GFN1-xTB (tight binding) gives SnSi4C5 (space group P3m1) an electron band mass of 0.75 m₀.
r2SCAN meta-GGA gives L12 Fe3Ga (space group Pm-3m) a magnetization M of 1.81 μ_B/atom.
PET-OMat-S (machine-learned potential) predicts that Cu7Ni (space group Fm-3m) has an aggregate compressional wave velocity V<sub>P</sub> of 5.016 km s⁻¹, a polycrystalline shear wave velocity of 2.485 km s⁻¹ and a θ<sub>D</sub> from the mean sound velocity of 366.6 K.
DFT-LDA predicts that SnGeSSe (space group P3m1) has a shear modulus (VRH average) of 16.45 GPa, a VRH Young's modulus of 42.19 GPa, an elastic stiffness coefficient c<sub>11</sub> of 59.20 GPa, an elastic stiffness coefficient c<sub>12</sub> of 24.38 GPa, an elastic stiffness coefficient c<sub>13</sub> of 22.03 GPa and an elastic stiffness coefficient c<sub>33</sub> of 40.92 GPa.
GLLB-SC predicts that CO<sub>2</sub> (space group C2/c) has an electron band mass of 1.14 m₀.
DFT-LDA gives Ru<sub>2</sub>AsS (space group Pmm2) a mass per unit volume of 8.774 g cm⁻³, an average nearest-neighbor distance of 2.373 Å, an a-axis length of 2.855 Å, a unit-cell parameter b of 3.499 Å, a cell parameter along the c axis of 5.856 Å and an average of the 6 shortest interatomic distances from the As site of 2.606 Å.
GGA-PBEsol gives BeHgZn2Te4 (space group C2) (biaxially strained by +2.4% in the (001) plane, cell otherwise fixed) an electron band mass of 0.07 m₀.
HSE06@PBE predicts that Ga<sub>5</sub>AlSb<sub>6</sub> (space group P3m1) has a computed E<sub>g</sub> (direct) of 0.717 eV.
DFT-LDA predicts that In<sub>3</sub>GaTe<sub>2</sub>Se<sub>2</sub> (space group P3m1) (uniaxial [1-100] strain of +1%) has an E(ε) − E(0) of 0.507 meV per atom and a uniaxial stress (tension positive) of 0.547 GPa.
GGA-PBE gives Cr3FeSi4 (space group R3) (+3.6% biaxial strain in the (0001) plane) an ε<sub>zz</sub> (z normal to the (0001) plane) of -2.325 %.
r2SCAN meta-GGA predicts that LiNi (space group Pm-3m) (remark: doubtful) has a mean Fermi velocity ⟨v<sub>F</sub>⟩ of 4.429 10⁵ m/s.
RPBE predicts that hcp Co (space group P6<sub>3</sub>/mmc) has an average volume per atom of 11.3 Å³/atom. In the lab, it shows a volume of 11.07 Å³/atom (diffraction).
r2SCAN meta-GGA predicts that ZrPt<sub>6</sub>Si<sub>6</sub> (space group P6/mmm) has an E<sub>form</sub> of -0.42 eV per atom.
PBE+D3(BJ) gives HfSSe (space group P3m1) (+1.5% (0001) biaxial strain, out-of-plane dimension fixed) an average nearest-neighbor distance of 2.595 Å, a shortest Hf–neighbor distance in the first coordination shell of 2.551 Å and a longest Hf–X distance (X = first-shell neighbor) of 2.684 Å.
GGA-PBEsol predicts that LiGaC (space group F-43m) (remark: doubtful) has an E<sub>form</sub> of 0.15 eV per atom.
MACE-MPA-0 (machine-learned potential) predicts that ordered Bi<sub>2</sub>Se<sub>0.5</sub>S<sub>0.5</sub> (space group Pc) (remark: doubtful: it relaxed to a cell whose proportions differ from the given one's by over 8%) has an average volume per atom of 30.8 Å³/atom.